First-principles data

compound	symmetry	case	functional	remark	result	lab value
orthorhombic intermetallic Fe2Ir(001)	Cmcm, No. 63	-	r2SCAN	-	vacuum work function 4.97 eV	-
monoclinic Si2TeS(10-1)	Pm, No. 6	-	r²SCAN+rVV10	-	surface energy γ 0.28 J m⁻²	-
orthorhombic BaCuScS3 (barium copper scandium sulfide)	Cmcm, No. 63	-	a photodiode's simulation (drift-diffusion, with HSE06's gap and AMSET on r²SCAN's bands)	-	efficiency-bandwidth product 0.00 GHz	-
tetragonal intermetallic TaVW	P4/nmm, No. 129	spin-orbit: if heavy	Eliashberg theory (on r²SCAN's linear response, with PBEsol's spin-orbit correction)	-	Tc (iso. Eliashberg, r2SCAN, incl. any SOC correction) 4.1 K; anisotropic Eliashberg Tc with the r2SCAN functional (incl. SOC correction, if any) 4.5 K; r2SCAN electron-phonon coupling constant λ including any spin-orbit correction 0.68; logarithmic average phonon frequency ω_log in r2SCAN, including any spin-orbit correction 15.8 meV; Sommerfeld constant from r2SCAN with any spin-orbit coupling correction included 12.35 mJ/(mol K²); London magnetic penetration depth of the defect-free crystal (r2SCAN plus any SOC correction) 42 nm	-
NdGaO3	Pnma	-	HSE06	4f levels left out	calculated Eg^dir 5.67 eV	smallest direct gap = 6.29 eV (generalized ellipsometry)
Be2InSbN4	Pmn21	temperature: 300, mass of: Be, mass: 24.3	Boltzmann equation in r²SCAN, with Be's mass set to 24.3	-	coherence fraction κC/(κP + κC) at 300 K from r2SCAN BTE calculations with one element's mass modified 2.75 %; r2SCAN BTE 4ph share of heat-carrying phonon scattering at T = 300 K with mass substitution on one element 4.5 %; κ-weighted median phonon MFP at 300 K with mass substitution on one element (Boltzmann transport, r2SCAN meta-GGA) 79.9 nm; κph,a (300 K, r2SCAN BTE, modified mass for one atomic species) 8.13 W m-1 K-1; b-axis lattice thermal conductivity at 300 K (BTE, r2SCAN) with the atomic mass of one element changed 7.52 W m-1 K-1; lattice thermal conductivity along the c axis at 300 K (BTE, r2SCAN, one element's mass modified) 10.30 W m-1 K-1	-
Mg3ZnSe4	I-42m	temperature: 300, grain: 20	Boltzmann equation in r²SCAN	-	r2SCAN BTE lattice thermal conductivity at 300 K, averaged over x, y and z 14.88 W m-1 K-1; lattice thermal conductivity along the least conductive direction at 300 K (BTE, r2SCAN) 14.52 W m-1 K-1; r2SCAN Boltzmann-transport lattice thermal conductivity anisotropy (highest/lowest direction) at 300 K 1.04; mean fractional phonon linewidth at T = 300 K from r²SCAN Boltzmann transport calculations 0.76 %; coherence fraction κC/(κP + κC) at 300 K from r2SCAN BTE calculations 0.77 %; mean phonon thermal conductivity κph at 300 K and 20 nm grain size calculated with the r2SCAN functional 3.25 W m-1 K-1	-
Sc9Ga3O2	P-3m1	-	r2SCAN	-	enthalpy of formation -1.26 eV/atom	-
orthorhombic HgZn2Se3 (mercury zinc selenide)	Imm2, No. 44	temperature: 300, bands: hse06, carriers: holes, doping: 19	phonons at Γ and the response to a field (r²SCAN)	-	static relative permittivity supplied to AMSET 13.4; effective polar phonon frequency in energy units 18 meV	-
tetragonal Li2EuSiSe4(211)	I-42m, No. 121	-	r2SCAN	-	surface energy γ 0.50 J m⁻²	-
monoclinic Y3AsTe3	P21/m, No. 11	-	r²SCAN+rVV10	-	enthalpy of formation -1.67 eV/atom	-
monoclinic SrSnGeO5	C2/c, No. 15	-	r2SCAN	-	calculated EP at the smallest direct gap 0.00 eV	-
trigonal MgZnO2 (magnesium zinc oxide)	P3m1, No. 156	-	Boltzmann equation in r²SCAN	-	coherence fraction κC/(κP + κC) at 300 K from r2SCAN BTE calculations 0.00 %; r2SCAN Boltzmann-transport lattice thermal conductivity anisotropy (highest/lowest direction) at 300 K 1.42; lattice thermal conductivity along the least conductive direction at 300 K (BTE, r2SCAN) 36.14 W m-1 K-1; mean fractional phonon linewidth at T = 300 K from r²SCAN Boltzmann transport calculations 0.90 %; lattice thermal conductivity (κxx + κyy + κzz)/3 at 300 K in r2SCAN 46.3 W m-1 K-1	-
chalcopyrite ZnGeP2	I-42d	-	G₀W₀@r²SCAN (with r²SCAN's spin-orbit coupling added)	-	calculated direct QP gap (G₀W₀+SOC) 2.10 eV; calculated ΔEg (direct minus fundamental, SOC-corrected G0W0) 0.11 eV	-
orthorhombic Ta6AlC4 (tantalum aluminum carbide)	Cmcm, No. 63	-	r2SCAN	-	electron-phonon resistivity at 300 K 75.5 μΩ cm	-
In2Ta3Cl9	C2/m	(001) surface	r2SCAN	-	surface energy γ 0.09 J m⁻²	-